First-principles data

Within r2SCAN+rVV10, the (100) surface plane of Sr3Al2Bi4 in C2/c, no. 15 (terminated by a half layer of Sr over Bi, from the bulk band edges) is found to have an E_vac − E_CBM of 1.61 eV. Within DFT-HSE06, the (0001) surface plane of BaPtTeO6 in P312, no. 149 (terminated by a half layer of Ba over 3 O, from the bulk band edges) is found to have an E_vac − E_CBM of 0.24 eV. The (100) surface plane of Ba4HfAs4 in P42/nmc, no. 137 (terminated by Ba (out of BaAs) over As (out of BaAs) and Ba2HfAs2, from the bulk band edges) was studied in r2SCAN+rVV10, where its E_vac − E_CBM equals 1.92 eV. Within DFT-HSE06, the (001) surface of Ba4Fe3Se10 in P21/c (ending in Se over Ba, from the bulk band edges) is found to have an E_vac − E_CBM of 2.62 eV. The (10-17) surface of Ca2SeS in R-3m (ending in half a plane of Se over Ca, from the bulk band edges) was studied in DFT-r2SCAN, where its E_vac − E_CBM equals 2.87 eV. Within DFT-HSE06, the (010) surface plane of GeF2 (germanium difluoride) in P212121, no. 19 (terminated by a half layer of Ge over F, F, F, F, 2 Ge and F, from the bulk band edges) is found to have an E_vac − E_CBM of 1.84 eV. The (011) surface plane of BeSiAsP in I212121, no. 24 (terminated by a half layer of As over Be, from the bulk band edges) was studied in DFT-r2SCAN, where its E_vac − E_CBM equals 3.82 eV. Within DFT-r2SCAN, the (100) surface of NaCu(SO4)F in C2/c (ending in O over O and NaCuSF, from the bulk band edges) is found to have an E_vac − E_CBM of 5.64 eV. The (010) surface plane of PdAuF5 in P-1, no. 2 (terminated by a half layer of Au over F, from the bulk band edges) was studied in DFT-HSE06, where its E_vac − E_CBM equals 5.95 eV. The (110) surface plane of MgMn2O4 (magnesium manganite) in Cm, no. 8 (terminated by a half layer of Mn over Mg, from the bulk band edges) was studied in DFT-HSE06, where its E_vac − E_CBM equals 2.37 eV. Within r2SCAN+rVV10, the (100) surface plane of SnS2O6F2 in P21/c, no. 14 (terminated by O (out of SnO) over Sn (out of SnO) and O, from the bulk band edges) is found to have an E_vac − E_CBM of 2.19 eV. The (0001) surface plane of Ca4GeSi in R-3m, no. 166 (terminated by Ca over Si, from the bulk band edges) was studied in DFT-HSE06, where its E_vac − E_CBM equals 2.11 eV. The (100) surface plane of Ca3Ge2As4 in P21/c, no. 14 (terminated by Ca (out of CaGe) over a half layer of As, As, Ge (out of CaGe) and 2 Ca, from the bulk band edges) was studied in DFT-HSE06, where its E_vac − E_CBM equals 2.24 eV. Within DFT-HSE06, the (100) surface plane of InGa3Sb4 in P-43m, no. 215 (terminated by a half layer of Ga over 2 Sb, from the bulk band edges) is found to have an E_vac − E_CBM of 4.08 eV. The (100) surface plane of Ba3InP3 in Pnma, no. 62 (terminated by P over Ba, from the bulk band edges) was studied in DFT-HSE06, where its E_vac − E_CBM equals 1.84 eV. Within DFT-HSE06, the (10-1) surface plane of Sr3IrO6 in P21/c, no. 14 (terminated by O over O and O, from the bulk band edges) is found to have an E_vac − E_CBM of 3.96 eV. Within DFT-HSE06, the (021) surface of CoC4N2H4Cl2 in Cmmm (ending in 0.5 Cl (out of C2Cl) over 2 H, C2Cl0.5 (out of C2Cl) and CoN2, from the bulk band edges) is found to have an E_vac − E_CBM of 4.11 eV. The (001) surface of Ag2CdZn3Ga2S8 in P1 (ending in S over 2 Zn, from the bulk band edges) was studied in DFT-HSE06, where its E_vac − E_CBM equals 4.11 eV. The (110) surface plane of MgCdSn2P4 in I-4, no. 82 (terminated by CdSnP2 over MgSnP2, from the bulk band edges) was studied in r2SCAN+rVV10, where its E_vac − E_CBM equals 4.29 eV. The (11-1) surface of Hg3ZrS2Cl6 in P21/c (ending in Hg over Cl, from the bulk band edges) was studied in DFT-HSE06, where its E_vac − E_CBM equals 4.03 eV. Within DFT-r2SCAN, the (010) surface plane of CsN3O4 (cesium dinitramide) in Pca21, no. 29 (terminated by O over N, from the bulk band edges) is found to have an E_vac − E_CBM of 3.62 eV. The (010) surface plane of MgNi4O5(O2)2 in P2/c, no. 13 (terminated by 2 O over 2 O and Mg, from the bulk band edges) was studied in DFT-r2SCAN, where its E_vac − E_CBM equals 5.12 eV. The (001) surface plane of MgGa2TeSe3 in P1, no. 1 (terminated by a half layer of Ga over Te, from the bulk band edges) was studied in r2SCAN+rVV10, where its E_vac − E_CBM equals 3.50 eV. Within DFT-r2SCAN, the (10-10) surface of MgZn4O5 in P3m1 (ending in Zn5O5 over Mg2Zn3O5, from the bulk band edges) is found to have an E_vac − E_CBM of 4.71 eV. Experiment gives Zn0.8Mg0.2O (P63mc) an electron affinity of 3.7 eV (film, UPS and UV-vis Tauc gap). Within DFT-HSE06, the (010) surface plane of AgZnGaS3 in Cm, no. 8 (terminated by AgZnGaS3 over AgZnGaS3, from the bulk band edges) is found to have an E_vac − E_CBM of 4.16 eV. Within DFT-HSE06, the (110) surface of MgCd2O3 in Cmc21 (ending in MgCdO over O, from the bulk band edges) is found to have an E_vac − E_CBM of 4.29 eV. The (001) surface plane of Cu2MgSiSe2S2 in Fmm2, no. 42 (terminated by a half layer of Cu over 2 S, from the bulk band edges) was studied in DFT-HSE06, where its E_vac − E_CBM equals 3.06 eV. The (001) surface plane of LaGeS3 in P21/c, no. 14 (terminated by S over GeS, from the bulk band edges) was studied in DFT-HSE06, where its E_vac − E_CBM equals 3.46 eV. Within DFT-HSE06, the (010) surface plane of WO3 (tungsten(VI) oxide) in Pbcm, no. 57 (terminated by a half layer of O over a half layer of O and W, from the bulk band edges) is found to have an E_vac − E_CBM of 5.94 eV. As measured, WO3 (P21/c) has an electron affinity of 6.4 eV. Within DFT-HSE06, the (100) surface plane of AgCrP2S6 (silver chromium thiophosphate) in P2/c, no. 13 (terminated by S over 2 S, from the bulk band edges) is found to have an E_vac − E_CBM of 4.34 eV. Within DFT-HSE06, the (110) surface plane of Mg4MnTe4Se in I-4, no. 82 (terminated by a half layer of Te over Mn, from the bulk band edges) is found to have an E_vac − E_CBM of 3.11 eV. The (10-11) surface plane of apatite-type Ba5Mn3O12F (terminated by a half layer of O over Ba, a half layer of O and O, from the bulk band edges) was studied in r2SCAN+U, where its E_vac − E_CBM equals 2.36 eV.